GGA-PBEsol predicts that the (10-10) surface of wurtzite MgS (P63mc) (7.0 Å film) has an E_vac − E_VBM of 6.54 eV.
SevenNet-l3i5 (machine-learned potential) gives Fe2Pd3Pt3 (Fmm2) a compression modulus of 217 GPa.
GGA-PBE predicts that Sn2SSe (Pmn21, No. 31) has a formation enthalpy of -0.44 eV per atom.
PET-OMat-S+D3(BJ) (machine-learned potential) predicts that MgZnSi2As4 (I-4, No. 82) has a formation enthalpy of -0.19 eV per atom.
r2SCAN meta-GGA predicts that a sheet of BiSbSe2Te has an E_vac − E_CBM of 4.72 eV.
HSE06@PBE predicts that a two-dimensional (2D) nanosheet of ZrSeS2 has a computed widest gap in the density of states around E_F of 1.899 eV and a computed highest occupied to lowest unoccupied eigenvalue gap of 1.899 eV.
HSE06@PBE predicts that a two-dimensional (2D) nanosheet of Ga6Te3Se2S (remark: doubtful) has an E_vac − E_VBM of 5.29 eV.
GGA-PBE gives a GeSiO4(010) slab (P21/c, No. 14) (6.6 Å slab) an E_vac − E_CBM of 5.57 eV.
DFT-LDA predicts that HgZnSeTe (P3m1, No. 156) has a formation enthalpy of -0.22 eV per atom.
CHGNet 0.3.0 (machine-learned potential) predicts that a HfTaN2(11-20) slab (P-6m2, No. 187) (6.0 Å slab) has a surface energy γ of 1.09 J m-2.
GGA-PBEsol predicts that GaAl5SbAs5 (Pm) has a harmonic mean of the directional hole effective masses of 0.222 m0 and a mixing energy relative to GaAl5Sb6 and GaAl5As6 in the Pm structure of 17.14 meV per atom.
GGA-PBEsol predicts that a B1 TiC(001) slab (8.6 Å slab) has a computed energy band gap of 0.00 eV.
r2SCAN meta-GGA gives Al2ZrO5 (Cmcm, No. 63) a formation enthalpy of -3.37 eV per atom.
GGA-PBEsol gives a B27 TiSi(001) slab (10.0 Å slab) (remark: doubtful: it includes the strain energy of another functional's geometry) a surface energy γ of 2.70 J m-2.
GGA-PBE predicts that Co (Fm-3m) has a density of states within about 0.4 eV of the Fermi energy of 1.103 states/eV per atom, a spin polarization near E_F of -71.53 % and a maximum spin magnetic moment on a single atom of 1.755 μB. When Co (cubic close-packed (fcc), nanocrystalline, Fm-3m) is measured, the ordered moment is 1.8 μB (film, 21.6 nm, for Co, 300 K, SQUID magnetometry).
GGA-PBEsol gives MgZnTe2 (R3m, No. 160) a computed minimum direct band gap of 1.298 eV.